Simulation summary

When a Ge atom occupying an Al lattice site (Ge_Al) in monoclinic W2AlGaB2 (tungsten aluminum gallium boride) (space group C2, monoclinic) (1 in 5) is calculated with GGA-PBE, the electronic DOS in a window of about ±0.4 eV centered on the Fermi energy is 0.227 states/eV per atom.
We ran GGA-PBEsol on orthorhombic Ti2CrN3 (titanium chromium nitride) (space group Immm, orthorhombic) (remark: doubtful: it includes the strain energy of another functional's geometry) and found that its enthalpy of formation is -1.49 eV per atom.
When the (010) surface plane of orthorhombic HfWO4 (hafnium tungsten oxide) (space group Cmmm, orthorhombic) (7.0 Å film) is calculated with r2SCAN meta-GGA (remark: doubtful: it includes the strain energy of another functional's geometry), the surface energy per unit area is 0.92 J m-2.
We ran HSE06@PBE on the (001) surface plane of tetragonal germanium dioxide (GeO2) (space group P4_32_12, tetragonal) (9.1 Å film) and found that its conduction band minimum below the vacuum level is 5.81 eV.
We ran HSE06 hybrid DFT on a free-standing 2D crystal of ScBiSb2Te6 (remark: doubtful) and found that its VBM depth below vacuum is 5.06 eV.
When rhombohedral TiNbCN (space group R3m, rhombohedral) is calculated with PET-OMAD-S (machine-learned potential), the atomic volume is 10.2 Å^3/atom.
When monoclinic BiSbSeTe2 (space group Cm, monoclinic) is calculated with PET-OMat-S (machine-learned potential), the lowest zone-center optical phonon frequency (negative if imaginary) is 31.38 1/cm.
When the (110) surface plane of tetragonal Ni2Au3Al3 intermetallic (space group P4mm, tetragonal) (9.2 Å film) is calculated with PET-OMat-S (machine-learned potential), the surface energy per unit area is 0.78 J m-2.
When Pd2PtNi12 (space group C2/m) is calculated with GGA-PBE, the D_calc is 10.24 g/cm^3, the avg. NN distance r_NN is 2.493 Å, the lattice parameter a is 4.492 Å, the b lattice parameter is 7.786 Å, the unit cell dimension c is 10.42 Å and the β (conventional cell) is 98.24 °.
We ran DFT-LDA on Zn substituting for Li in LiHg3 (space group P63/mmc) (1 in 6) and found that its electronic DOS in a window of about ±0.4 eV centered on the Fermi energy is 0.274 states/eV per atom.
When a Fe atom occupying a Sn lattice site (Fe_Sn) (next to 4 S and 2 Se) in orthorhombic Sn2S3Se (space group Imm2, orthorhombic) (1 in 8) is calculated with GGA-PBEsol, the total spin magnetic moment of the cell is 1.998 Bohr magnetons and the largest single-site spin moment (m_max) is 1.723 Bohr magnetons.
We ran GGA-PBEsol on the (001) surface plane of orthorhombic CaAg intermetallic (space group Cmcm, orthorhombic) (4.6 Å film) and found that its vacuum work function is 3.17 eV.
When beta-Si3N4 (space group P63/m) is calculated with PBEsol+D3(BJ) (remark: doubtful: it includes the strain energy of another functional's geometry), the enthalpy of formation is -1.34 eV per atom. In experiments on it, the formation enthalpy is -828 kJ/mol (powder, 298.15 K, fluorine combustion calorimetry).
When tetragonal ZrTi3O8 (zirconium titanium oxide) (space group I-42m, tetragonal) is calculated with GGA-PBEsol (remark: doubtful), the electron effective mass is 1.13 m₀.
We ran GGA-PBE on a Sn atom occupying an Al lattice site (Sn_Al) in monoclinic ScInAlN3 (scandium indium aluminum nitride) (space group Cc, monoclinic) (1 in 6) and found that its calculated largest spacing between adjacent energy levels near the Fermi level is 2.024 eV and its calculated E_gap (HOMO-LUMO) is 0.000 eV.
When the (010) surface of SiO2 (space group Pna21) (10.7 Å film) is calculated with PW91, the calculated lowest direct band-gap energy E_dir is 3.766 eV. When bulk SiO2 (P42/mnm) is measured, the optical gap is 8.75 eV (single crystal, 290 K, optical absorption threshold).